First-principles data

When Lu2PoS2 (space group No. 71) is calculated with HSE06, the calculated E_gap is 2.05 eV. When Cu3S3Tm (space group No. 148) is calculated with HSE06 (remark: 4f levels left out), the calculated E_gap is 2.39 eV. When Ni3Sb4Y3 (space group No. 220) is calculated with HSE06, the calculated E_gap is 0.00 eV. When BaBi2Ga2O7 (space group No. 5) is calculated with HSE06, the calculated E_gap is 4.15 eV. When HgPuRbS3 (space group No. 63) is calculated with HSE06, the calculated E_gap is 1.95 eV. We ran r2SCAN on Ti5AlTe2 (space group I4/mcm) and found that its calculated E_gap is 0.00 eV. We ran HSE06 on Cd5SeTe4 (space group No. 156) and found that its calculated E_gap is 1.17 eV. Experiment gives Cd5SeTe4 (alloy, F-43m) a band gap of 1.43 eV (photoluminescence). When Ba3Co3Cu5O24Sr5 (space group No. 1) is calculated with HSE06, the calculated E_gap is 0.00 eV. We ran HSE06 on BrCl4I3Rb8 (space group No. 166) and found that its calculated E_gap is 4.98 eV. When Cu3O6Pd (space group No. 10) is calculated with HSE06, the calculated E_gap is 0.65 eV. We ran r2SCAN on Ag4Mo2O9 (space group P-1) and found that its calculated E_gap is 0.00 eV. We ran HSE06 on HoN4Pm2Tb (space group No. 10) (remark: 4f levels left out) and found that its calculated E_gap is 0.68 eV. We ran r²SCAN+U on KCoP3O9 (space group P-6c2) and found that its calculated E_gap is 3.91 eV. When Co2IrNi9 (space group No. 123) is calculated with r2SCAN, the calculated E_gap is 0.00 eV. We ran r2SCAN on Ba3Au4Zn2Al2 (space group P-3m1) and found that its calculated E_gap is 0.00 eV. When ClF4NO (space group No. 108) is calculated with HSE06, the calculated E_gap is 3.94 eV.